ZrTi2Ru [P4/mmm] | DFT (r2SCAN) | calculated band gap 0.00 eV
GaPSiSe [P3m1] | HSEsol | calculated band gap 1.24 eV
CaB2SiO6 [R-3], +1% biaxial strain in the (11-20) plane | RS-DDH | calculated band gap 9.41 eV
Sr2ScTaO6 [I4/m] | DFT (LDA) | calculated band gap 3.36 eV
Cd5MgSTe5 [P3m1] | hybrid DFT (HSE06) | calculated band gap 1.32 eV
CaAu2In [I4/mmm] | GAM | calculated band gap 0.00 eV
KSrBi [P4/nmm] | DD-RSH-CAM | calculated band gap 1.45 eV
CoPtSi4 [P4/mmm], at 3 GPa | HISS+SOC | calculated band gap 0.00 eV
hexagonal lanthanum oxide [P-3m1] | hybrid DFT (HSE06) | calculated band gap 5.26 eV [experiment: band gap 6.0 eV (indirect, approximate)]
ordered Mg0.5Zn0.5O [P-6m2], at 2 GPa | hybrid DFT (HSE06) | calculated band gap 2.85 eV [experiment: Mg0.5Zn0.5O (alloy, P63mc): band gap 4.5 eV (film)]
Ba3HfTiSnO9 [P3m1] | HISS+SOC | calculated band gap 5.33 eV
rock-salt calcium oxide | WC | calculated band gap 3.56 eV [experiment: band gap 6.9 eV (direct, from optical data)]
Ta2VNi [P4/mmm] | DFT (PBEsol) | calculated band gap 0.00 eV
Pt3STe4Se [R3] | HSE06+D3(BJ) | calculated band gap 0.00 eV
RhLi2Ga [P4/mmm] | hybrid DFT (HSE06) | calculated band gap 0.00 eV
SrZnSi2N4 [I-4] | GLLB-SC | calculated band gap 3.17 eV
AlB2N3 [Cmc21], +3% biaxial strain in the (001) plane | B3LYP | calculated band gap 6.09 eV
wurtzite ZnS [P63mc], -0.8% uniaxial strain along [11-20] | DD-RSH-CAM | calculated band gap 3.99 eV [experiment: unstrained ZnS (2H, P63mc): band gap 3.91 eV (2 K, gap at Gamma)]
Ga3Al3Te2SeS3 [P31m] | M06-SX | calculated band gap 2.06 eV
Ca2PdNiZn [Imm2], +1.5% biaxial strain in the (001) plane | DFT (PBEsol) | calculated band gap 0.00 eV
InZnGaAl2 [I4mm] | r2SCAN-L | calculated band gap 0.00 eV
sodium zinc arsenate [I-4], +1% uniaxial strain along [100] | DFT (PBEsol) | calculated band gap 2.97 eV
h-BN [P63/mmc], +3.6% uniaxial strain along [1-100], other dimensions held | evGW0@r2SCAN | calculated band gap 5.88 eV [experiment: unstrained BN (hexagonal, P63/mmc): band gap 6.4 eV (approximate)]
antimony trisulfide [Fdd2] | hybrid DFT (HSE06) | calculated band gap 2.29 eV [experiment: Sb2S3 (Pnma): band gap 1.7 eV (0 K)]